{"compound": "orthorhombic AuCdY4Zn2", "space_group": "Pmm2", "system": "ε_biax = +1.5% in the (100) plane", "method": "SevenNet-0 (machine-learned potential)", "average volume per atom [A^3/atom]": 24.3}
{"compound": "alpha-SrSiO3", "space_group": "C2/c", "system": "-0.5% biaxial strain in the (010) plane", "method": "DFT (r2SCAN)", "average volume per atom [A^3/atom]": 14.9, "lab value": "unstrained SrSiO3 (C2/c): volume = 14.92 Å³/atom (293 K, diffraction)"}
{"compound": "trigonal Al4AsB2N5", "space_group": "P3m1", "method": "DFT (PBEsol)", "average volume per atom [A^3/atom]": 10.6}
{"compound": "monoclinic AlInPSb", "space_group": "P21/m", "system": "ε_biax = -1% in the (001) plane", "method": "DFT (r2SCAN)", "average volume per atom [A^3/atom]": 22.7}
{"compound": "triclinic S3SeSn2", "space_group": "P-1", "method": "PET-MAD-S 1.6+D3(BJ) (machine-learned potential)", "average volume per atom [A^3/atom]": 23.9}
{"compound": "tetragonal As2U", "space_group": "P4/nmm", "method": "rVV10", "average volume per atom [A^3/atom]": 22.1, "lab value": "volume = 21.15 Å³/atom (diffraction)"}
{"compound": "orthorhombic Co3Mo2Si4", "space_group": "Imm2", "method": "DFT (PBEsol)", "average volume per atom [A^3/atom]": 13.4}
{"compound": "rhombohedral As2BeCs4", "space_group": "R-3m", "method": "LAK", "average volume per atom [A^3/atom]": 44.4}